According to r²SCAN+rVV10, rhombohedral La7PBr12 (R-3, no. 148) has a ΔE_f of -2.1 eV/atom. According to DFT (r2SCAN), trigonal AgScSeS (P3m1, no. 156) has a compression modulus of 69 GPa. At the r²SCAN+rVV10 level, the (111) face of monoclinic thallium silver mercury selenide TlAgHgSe3 (Cm, no. 8) shows a surface energy per unit area of 0.4 J m⁻². According to r²SCAN+U, trigonal manganese niobium chloride MnNbCl6 (P-31c, no. 163) has a compression modulus of 10 GPa. Experimentally, GeTe (R3m) has a shear modulus of 23.4 GPa (ultrasonic pulse-echo time of flight). Experimentally, GeTe (rhombohedral, R3m) has a Young's modulus of 58.5 GPa (ceramic, 300 K, derived from ultrasonic sound velocities). According to r²SCAN+rVV10, cubic germanium telluride (Fm-3m, no. 225) has a shear modulus of elasticity of 48 GPa and an elastic modulus (E) of 110 GPa. According to DFT (r2SCAN), La2PdAs2 (P63/mmc) has a shear modulus of elasticity of 42 GPa and an elastic modulus (E) of 108 GPa. According to DFT (r2SCAN), rhombohedral Sr6ScAl(BO3)6 (R-3, no. 148) has a r2SCAN Boltzmann-transport lattice thermal conductivity κ_l along the best-conducting direction at 300 K of 3.47 W/(m K). As measured, La4Ti3O12 (R-3) has a volume of 12.33 Å³/atom (diffraction). According to DFT (r2SCAN), rhombohedral lanthanum titanium oxide La4Ti3O12 (R-3, no. 148) has a volume per atom of 12 Å³ per atom. At the DFT (r2SCAN) level, β-platinum dioxide (Pnnm, no. 58) shows a net magnetization of 0.0 μB/atom. According to DFT (r2SCAN), Sc5MgAl4 (P4/mmm) has a net magnetization of 0.0 μB/atom. Experiment gives Nd2Zr2O7 (Fd-3m) a thermal conductivity of 1.6 W/(m K). At the Boltzmann equation in r²SCAN level, Nd2Zr2O7 (Fd-3m) shows a coherence fraction κ_C/(κ_P + κ_C) at 300 K from r2SCAN BTE calculations of 36.26 %, a ratio of largest to smallest principal lattice thermal conductivity at 300 K from the phonon Boltzmann equation at the r²SCAN level of 1.00, a lattice contribution to the thermal conductivity along the least conducting axis at 300 K, calculated by solving the BTE with the r²SCAN functional of 1.61 W/(m K), a mean relative phonon linewidth at 300 K (BTE, r2SCAN) of 7.90 % and a directionally averaged lattice contribution to the thermal conductivity at 300 K (DFT, r2SCAN) of 1.61 W/(m K). At the DFT (r2SCAN) level, V3Mo2Ru (Cmmm) shows a D_calc of 8.84 g/cm^3, a formation energy with respect to competing phases of 3 meV atom⁻¹, a cohesion energy of 5.52 eV/atom and a DOS at E_F of 0.55 per eV per atom. At the r²SCAN+rVV10 level, tetragonal ordered Ga0.2Al0.8Sb (I-4, no. 82) (temperature: 300) shows a r2SCAN Boltzmann-transport lattice thermal conductivity κ_l along the best-conducting direction at 300 K of 40.59 W/(m K), an isotopically pure average lattice thermal conductivity at 300 K (r2SCAN, BTE) of 40.75 W/(m K), a relative weight of four-phonon processes in the scattering of heat-conducting phonons at 300 K (r2SCAN Boltzmann transport) of 13.8 %, a phonon mean free path at which the normalized cumulative κ_L reaches 0.5 (BTE with r2SCAN, T = 300 K) of 911.1 nm, a lattice contribution to the thermal conductivity along a at 300 K (Boltzmann transport, r2SCAN functional) of 40.59 W/(m K) and a lattice thermal conductivity along the b axis at 300 K (BTE, r2SCAN) of 40.59 W/(m K). At the DFT (r2SCAN) level, orthorhombic Sc2SeS2 (Immm, no. 71) shows a r2SCAN Boltzmann-transport lattice thermal conductivity κ_l along the best-conducting direction at 300 K of 12.58 W/(m K). At the DFT (r2SCAN) level, rhombohedral sodium hafnium tungsten oxide Na2HfWO6 (R-3, no. 148) shows a net magnetization of 0.0 μB/atom. According to DFT (r2SCAN), HfZrO (P21/c) has a compression modulus of 177 GPa. At the hybrid DFT (HSE06) level, monoclinic gold indium oxide AuIn3O6 (C2/m, no. 12) shows a calculated direct band gap of 2.66 eV, a calculated E_gap with SO coupling of 2.43 eV, a D_calc of 8.23 g/cm^3 and a formation energy with respect to competing phases of 19 meV atom⁻¹. According to DFT (r2SCAN), cubic ScNi4In intermetallic (F-43m, no. 216) has a net magnetization of 0.0 μB/atom. According to DFT (r2SCAN), tetragonal Cd2OS (I-42d, no. 122) has a r2SCAN Boltzmann-transport lattice thermal conductivity κ_l along the best-conducting direction at 300 K of 5.40 W/(m K). According to r²SCAN+rVV10, orthorhombic palladium selenide Pd2Se (Pnma, no. 62) has a D_calc of 9.87 g/cm^3, a formation energy with respect to competing phases of 94 meV atom⁻¹, a cohesion energy of 4.05 eV/atom and a DOS at E_F of 0.56 per eV per atom. At the phonons at Γ and the response to a field (r²SCAN+rVV10) level, Mg2CdS3 (Cmc21) (temperature: 600, bands: hse06, carriers: electrons, doping: 19) shows a total (electronic + ionic) dielectric constant passed to AMSET of 7.0 and an effective polar optical phonon energy ħω_po of 44 meV. At the DFT (r2SCAN) level, tetragonal Y3Pd2Au3 intermetallic (P4/mmm, no. 123) shows a D_calc of 10.76 g/cm^3, a cohesion energy of 4.75 eV/atom and a DOS at E_F of 0.43 per eV per atom. At the DFT (r2SCAN) level, Dy4Ni3Ir (Pmm2) shows a ΔE_f of -0.6 eV/atom. At the DFT (r2SCAN) level, tetragonal zinc beryllium selenide ZnBeSe2 (I-42d, no. 122) shows a net magnetization of 0.0 μB/atom.